According to GGA-PBE, FeRbTe₂ (space group I4/mcm) has a calculated VBM–CBM gap of 0.47 eV.
According to r²SCAN, Cu2ThO4 (space group I41/a) has a largest atomic magnetic moment of 0.60 Bohr magnetons, a J_s of 0.00 T and an energy by which FM order is favored over the best competing order of -14 meV per magnetic atom.
At the r²SCAN level, Ir₂NiTa (space group Cmcm) shows a ΔE_f of -0.58 eV/atom.
At the r²SCAN level, Ga₂Ni (space group Fm-3m) shows a net magnetic moment μ of 0.00 μ_B/atom.
At the GGA-PBE level, SnLi₇ (space group Im-3m) shows a calculated density of 1.86 g/cm3, a crystal binding energy relative to isolated atoms of 1.96 eV/atom and a N(E_F) of 0.62 per eV per atom.
When TaNaO3 (orthorhombic perovskite, Pnma) is measured, the band gap is 4.0 eV. According to r²SCAN, TaNaO₃ (space group Cmcm) has a calculated direct band gap of 2.97 eV.
At the r²SCAN+U level, Fe₄CoLiO₈ (space group F-43m) shows a calculated density of 4.71 g/cm3 and a N(E_F) of 0.29 per eV per atom.
At the r²SCAN+rVV10 level, MnCsI₃ (space group P6₃/mmc) shows a ΔE_f of -1.24 eV/atom.
At the HSE level, NaMn2PO (space group P4mm) shows a calculated VBM–CBM gap of 0.82 eV.
According to r²SCAN, OsMnCa₂O₆ (space group P2₁/c) has a ΔE_f of -2.32 eV/atom.
According to r²SCAN+rVV10, ZrBiKS₄ (space group Pmma) has a net magnetic moment μ of 0.00 μ_B/atom.
At the PBEsol+DMFT at 600 K with a fixed double counting, paramagnetic level, Mn₂ThGe₂ (space group I4/mmm) (double counting: fixed, kelvin: 600) shows a paramagnetic DMFT band gap of 0.0 eV, a largest long-lived local moment along one axis in paramagnetic DMFT of 3.1 Bohr magnetons and a max. local √⟨m_z²⟩ (DMFT) of 3.34 Bohr magnetons.
According to r²SCAN+U, VNiF₆ (space group R-3) has a volume of 12.0 Å³/atom.
According to r²SCAN+U, Co₂Na₅F₁₂ (space group P-1) has a volume of 12.4 Å³/atom.
At the r²SCAN+U level, Li2MnFeO4 (space group C2/c) shows a net magnetic moment μ of 0.00 μ_B/atom.
According to r²SCAN, GdSbO₄ (space group I4₁/a) has a calculated density of 7.30 g/cm3, a signed distance to the hull of all other phases (positive above) of 53 meV per atom and a crystal binding energy relative to isolated atoms of 5.51 eV/atom.
At the the learned potential PET-OMat, at its own relaxed structure and not DFT's level, TbZrNiSb2 (space group P-6m2) shows a V_0 (MLIP-relaxed structure) of 22.71 Å³/atom, a ML-potential energy of formation for structures optimised with the same potential of -0.771 eV/atom and a ΔE_MLIP vs. competing phases (all phases MLIP-relaxed) of 69 meV per atom.
At the r²SCAN+rVV10 level, AgRb₂AsSe₄ (space group I-42m) shows a volume of 28.9 Å³/atom.
According to Boltzmann equation in PET-MAD, on a structure that the potential relaxed and DFT didn't, PdCs₂Br₃Cl (space group Amm2) (temperature: 300) has an off-diagonal fraction κ_OD/κ_L at 300 K (phonon Boltzmann transport, MLFF) of 18 %, a relative weight of the four-phonon channel in the scattering of phonons that carry heat, from MLIP-based Boltzmann transport at 300 K of 14 %, a κ-weighted median phonon MFP (MLIP, BTE, 300 K) of 8.2 nm, a BTE-calculated a-axis lattice thermal conductivity κ_L at T = 300 K using a machine learning potential (MLP) of 0.43 W/m·K, a κ_ph,b (300 K, MLIP + BTE) of 0.34 W/m·K and a lattice thermal conductivity κ_L in the c direction at 300 K from the phonon BTE with a machine learning interatomic potential of 0.38 W/m·K.
According to r²SCAN, Ni₃MgO₄ (space group Pm-3m) has a bulk modulus K of 204 GPa.
According to r²SCAN+rVV10, Mo₃CsO₉ (space group C2/m) has a calculated density of 4.84 g/cm3, a signed distance to the hull of all other phases (positive above) of 8 meV per atom and a crystal binding energy relative to isolated atoms of 5.61 eV/atom.
According to r²SCAN, AuAg₂CsTe₂ (space group C2/m) has a net magnetic moment μ of 0.00 μ_B/atom.
According to r²SCAN+U, Cs2NiAuO4 (space group Amm2) has a volume of 23.4 Å³/atom.
At the r²SCAN+D4 level, L-SbOF shows a net magnetic moment μ of 0.00 μ_B/atom.
At the r²SCAN+U+rVV10 level, CsNiClF2 (space group Ama2) (remark: the magnetic order is undecided) shows a net magnetic moment μ of 0.40 μ_B/atom.
According to r²SCAN with spin-orbit coupling, BiKO₂ (space group C2/c) has a r2SCAN+SOC band gap of 2.09 eV.
At the r²SCAN, at 300 K with vibrations level, Au₂LaCaGe₂ (space group P-3m1) shows an equilibrium volume at 300 K (r2SCAN + phonons) of 23.46 Å³/atom.
At the r²SCAN level, KCu2ZnH5 (space group I4/mcm) shows a ΔE_f of 0.12 eV/atom.
According to r²SCAN, LiRu2O4 (space group Fd-3m) has a calculated density of 6.12 g/cm3, a signed distance to the hull of all other phases (positive above) of 39 meV per atom and a crystal binding energy relative to isolated atoms of 4.98 eV/atom.
At the r²SCAN level, Cs2CoF6 (space group Fm-3m) shows a calculated VBM–CBM gap of 1.05 eV.
According to r²SCAN, Mn5O6 (space group C2/m) has a volume of 10.8 Å³/atom.
As measured, CaSnN2 (R-3m) has a band gap of 2.3 eV (UV-vis diffuse reflectance). According to HSE, CaSnN2 (space group R-3m) has a calculated VBM–CBM gap of 2.77 eV.